When hexagonal lanthanum oxysulfide (+2.4% biaxial strain in the (0001) plane) is calculated with GGA-PBE, the average electron effective mass is 1.09 m_0.
When rhombohedral AlBNAs (R3m, #160) is calculated with LDA (remark: doubtful: the gap is so narrow that the bands may be inverted), the hole eff. mass (directional harmonic avg.) is 0.315 m_0.
We ran GGA-PBEsol on rhombohedral Sc2InYN4 (R-3m, #166) and found that its lowest ω_opt(Γ) (< 0 if imaginary) is 95.80 cm-1, its direction-averaged lattice contribution to the thermal conductivity at room temperature is 9.424 W/m·K, its 300 K lattice thermal conductivity (LTC) transverse to the c axis is 10.85 W/m·K, its lattice thermal conductivity in the c direction at room temperature is 6.580 W/m·K and its average lattice thermal conductivity of the isotopically pure crystal at room temperature is 9.428 W/m·K.
We ran GGA-PBEsol on rhombohedral ordered Zn0.5Cd0.5CO3 (R-3, #148) and found that its static dielectric constant is 10.
We ran GGA-PBEsol on zinc blende aluminum arsenide (F-43m, #216) (-2.25% biaxial strain in the (001) plane) and found that its ρ is 3.795 g/cm³, its mean NN distance is 2.439 angstrom, its shortest bond length from Al to its first coordination sphere is 2.439 angstrom, its maximum distance from Al to its first-shell neighbors is 2.439 angstrom and its (001) out-of-plane strain is 2.198 %. Experimentally, unstrained AlAs (zincblende, F-43m) has a density of 3.717 g/cm³ (300 K).
When ScGaAl2N4 (P-42m) (+2.4% biaxial strain in the (001) plane) is calculated with GGA-PBEsol, the lowest ω_opt(Γ) (< 0 if imaginary) is 201.6 cm-1.
When cubic strontium fluoride (Fm-3m, #225) is calculated with GGA-PBEsol, the theoretical E_gap is 6.9 eV.
We ran PBE+U on rhombohedral PtCoO2 (R-3m, #166) (+3% biaxial strain in the (0001) plane) (remark: doubtful) and found that its DOS within ~0.2 eV of EF is 0.121 states/eV per atom.
When TaWTi2 (Fm-3m) is calculated with LDA (remark: doubtful: it includes the strain energy of another functional's geometry), the formation energy is 0.1 eV/atom.
We ran PET-OMat-S (machine-learned potential) on hexagonal TaSbS2 (P-6m2, #187) and found that its bulk modulus is 86 GPa.
When rhombohedral RbYS2 (R-3m, #166) (+0.8% biaxial strain in the (0001) plane) is calculated with GGA-PBEsol, the theoretical Eg^dir is 2.833 eV.
We ran GGA-PBE on B1 cesium fluoride and found that its bulk modulus is 21 GPa. When it is measured, the bulk modulus is 23.5 GPa (rock-salt).
When half-Heusler lithium zinc phosphide (-0.75% uniaxial strain along [111]) is calculated with GGA-PBEsol, the lowest ω_opt(Γ) (< 0 if imaginary) is 236.7 cm-1, the direction-averaged lattice contribution to the thermal conductivity at room temperature is 10.25 W/m·K, the 300 K lattice thermal conductivity (LTC) transverse to the c axis is 10.15 W/m·K, the lattice thermal conductivity in the c direction at room temperature is 10.45 W/m·K and the average lattice thermal conductivity of the isotopically pure crystal at room temperature is 10.47 W/m·K.
When omeiite (OsAs2) (Pnnm, #58) is calculated with LDA (remark: doubtful), the average electron effective mass is 0.29 m_0.
We ran HSE06@PBE on CuAu-ordered Ga0.5Al0.5N (P-4m2, #115) (+1% biaxial strain in the (001) plane, other dimensions held) and found that its theoretical E_gap is 4.0 eV.
When trigonal TaGaN2 (P3m1, #156) is calculated with MACE-MPA-0 (machine-learned potential), the bulk modulus is 171 GPa.
We ran r²SCAN on orthorhombic MoTiGe2Si2 (F222, #22) and found that its vL (polycrystal) is 6.799 km/s, its isotropic aggregate VS is 4.103 km/s and its Debye temperature from elastic wave velocities is 552.8 K.
When wurtzite zinc sulfide (P6_3mc, #186) (-2% biaxial strain in the (11-20) plane) is calculated with r²SCAN, the hole eff. mass (directional harmonic avg.) is 0.455 m_0. When unstrained ZnS (P63mc) is measured, the hole mass is 1.4 m_e (along c, top).
We ran GGA-PBE on cubic LaPb3 (Pm-3m, #221) and found that its DOS within ~0.2 eV of EF is 0.686 states/eV per atom.
When tetragonal ordered Sc0.5In0.5N (P-4m2, #115) is calculated with WC, the average electron effective mass is 0.27 m_0.
We ran GGA-PBE on monoclinic lanthanum niobate (at 12 GPa) and found that its cell volume per atom is 13 Å³/atom. Experimentally, LaNbO4 (C2/c) at ambient pressure has a volume of 13.95 Å³/atom (diffraction).
When Al2NP (R-3m) is calculated with GGA-PBEsol, the bulk modulus is 151 GPa.
We ran GGA-PBEsol on tetragonal Ti2Ag (I4/mmm, #139) (on the lattice of Zr2Ag) and found that its ρ0 × λ (∥ c) is 14.07 10⁻¹⁶ Ω m².
We ran HSE06@PBE on tetragonal germanium disulfide (GeS2) (I-42d, #122) (on the lattice of GeSe2) and found that its theoretical E_gap is 3.5 eV. As measured, unstrained GeS2 (phase not stated) has a band gap of 3.4 eV.
We ran LDA on ceria (CeO2) and found that its hole eff. mass (directional harmonic avg.) is 1.372 m_0.
We ran PET-OMAD-S (machine-learned potential) on InGaAlAs3 (Imm2) and found that its cell volume per atom is 25 Å³/atom.
We ran GGA-PBE on trigonal Zr2TaC2N (P-3m1, #164) and found that its DOS within ~0.2 eV of EF is 0.278 states/eV per atom.
We ran revTPSS on tetragonal Ca2Bi (I4/mmm, #139) and found that its cell volume per atom is 33 Å³/atom. Experiment gives it a volume of 30.71 Å³/atom (diffraction).
We ran PBE+SOC on rock salt hafnium nitride (-3.6% biaxial strain in the (110) plane) and found that its DOS within ~0.2 eV of EF is 0.276 states/eV per atom and its ⟨vF⟩ is 11.28 10⁵ m/s.
We ran GGA-PBEsol on hexagonal vanadium diboride (at 5 GPa) (remark: without LO-TO splitting) and found that its top zone-centre optical mode is 963 cm-1.
We ran PBE+D4 on cubic gold(I) sulfide (Au2S) (Pn-3m, #224) and found that its hole eff. mass (directional harmonic avg.) is 0.434 m_0.
We ran WC on rhombohedral BeZnSe2 (R3m, #160) (+1.5% biaxial strain in the (0001) plane) and found that its cell volume per atom is 20 Å³/atom.